{"compound": "rutile SnO2", "space_group": "P4_2/mnm", "system": "sheared by +0.75% between the [110] and [001] axes", "method": "DD-r²SCANH", "calculated band gap E_g [eV]": 3.86, "experimental value": "unstrained SnO2 (P42/mnm): band gap 3.6 eV (300 K, optical)"}
{"compound": "YCuSTe", "space_group": "P21/c", "system": "+2.25% shear strain between [010] and [100]", "method": "GGA-PBEsol", "reciprocal of the direction-averaged inverse hole effective mass [m_0]": 0.419, "E(ε) − E(0) [meV per atom]": 1.297, "stress in shear [GPa]": 0.890}
{"compound": "SnZn2Pt3", "space_group": "P-3m1", "method": "AM05", "remark": "doubtful: it includes the strain energy of another functional's geometry", "heat of formation [eV/atom]": -0.43}
{"compound": "rocksalt VN", "system": "at a pressure of 4 GPa", "method": "MACE-MPA-0 (machine-learned potential)", "volume per atom [A^3/atom]": 8.3, "experimental value": "VN (Fm-3m) at ambient pressure: volume 8.77 Å³/atom (diffraction)"}
{"compound": "InAl4As4Sb", "space_group": "R3m", "system": "+1% biaxial strain in the (0001) plane, other dimensions held", "method": "MACE-MPA-0 (machine-learned potential)", "E(ε) − E(0) [meV per atom]": 2.338, "average in-plane stress (tensile positive) [GPa]": 1.421}
{"compound": "PdCo2Fe4Mn", "space_group": "I4/mmm", "method": "GGA-PBEsol", "volume per atom [A^3/atom]": 11.8}
{"compound": "CuIr2Zr3", "space_group": "Cmmm", "method": "r²SCAN", "length of lattice vector a [Å]": 4.575, "lattice parameter b [Å]": 13.80, "unit cell dimension c [Å]": 3.351, "ρ_calc [g cm⁻³]": 11.32, "mean nearest-neighbour distance [Å]": 2.831, "minimum distance from Cu to its nearest neighbors [Å]": 2.826}
{"compound": "SnS2", "system": "sheet, +1% in-plane biaxial strain", "method": "SCAN", "EA [eV]": 5.24}
{"compound": "InSc2YN", "space_group": "P4/mmm", "method": "mBEEF", "volume per atom [A^3/atom]": 19.4}
{"compound": "Ga2Cu3Ni3", "space_group": "Pmmm", "method": "MACE-MPA-0 (machine-learned potential)", "incompressibility [GPa]": 151}
{"compound": "InAlAg2O4", "space_group": "P2/m", "method": "GGA-PBEsol", "incompressibility [GPa]": 144}
{"compound": "high tridymite (SiO2)", "system": "sheared by +0.75% between the [11-20] and [0001] axes", "method": "GGA-PBEsol", "E(ε) − E(0) [meV per atom]": 0.114, "stress in shear [GPa]": 0.329}
{"compound": "TlRb2Br3", "space_group": "Immm", "method": "PET-OMat-S (machine-learned potential)", "arithmetic mean of the Voigt and Reuss shear moduli [GPa]": 6.36, "modulus of elasticity (Hill average) [GPa]": 16.38, "isotropic Poisson ratio (VRH)": 0.288, "longitudinal sound velocity v_l (polycrystalline) [km/s]": 2.287, "speed of sound (shear waves, polycrystal) [km/s]": 1.248, "Debye temperature from elastic wave velocities [K]": 119.5}
{"compound": "MgS", "space_group": "P3m1", "method": "GGA-PBEsol", "CBM effective mass [m_0]": 0.26}
{"compound": "Cu3Ni2Zr", "space_group": "P6/mmm", "method": "r²SCAN", "remark": "doubtful: the average over energy may be far from the value at the Fermi level itself, and can even change the other way", "DOS near E_F (about ±0.2 eV) [states/eV per atom]": 0.533}
{"compound": "ZnK2GeSe4", "space_group": "P4/nbm", "system": "constrained to the Rb2ZnGeSe4 lattice", "method": "r²SCAN", "calculated band gap E_g [eV]": 1.75}
{"compound": "Ni2CoMg5O8", "space_group": "P4/mmm", "method": "HSE", "remark": "not the ground state", "largest atomic spin magnetic moment [Bohr magnetons]": 2.728}
{"compound": "MnNb2Se4", "space_group": "C2/m", "system": "FM spin arrangement", "method": "HSE", "calculated band gap E_g [eV]": 0.00}
{"compound": "SbGaO2S", "space_group": "P4mm", "method": "MACE-MPA-0 (machine-learned potential)", "volume per atom [A^3/atom]": 15.9}
{"compound": "C8H7ClO2Ru", "space_group": "P-1", "system": "+2% isotropic strain within the (001) plane", "method": "r²SCAN+D3(BJ)", "volume per atom [A^3/atom]": 11.9}
{"compound": "Nb3Ga2", "space_group": "P4/mbm", "method": "r²SCAN", "volume per atom [A^3/atom]": 16.7, "experimental value": "volume 16.77 Å³/atom (diffraction)"}
{"compound": "Co8Pd3", "space_group": "C2/m", "method": "SevenNet-0 (machine-learned potential)", "volume per atom [A^3/atom]": 12.3}
{"compound": "Ni3CuPt6Ru6", "space_group": "Fmm2", "system": "constrained to the Ru6Co6CuNi3 lattice", "method": "r²SCAN+rVV10", "calculated band gap E_g [eV]": 0.00}
{"compound": "BiPu4N3", "space_group": "Pm-3m", "method": "PET-OMat-S (machine-learned potential)", "volume per atom [A^3/atom]": 20.4}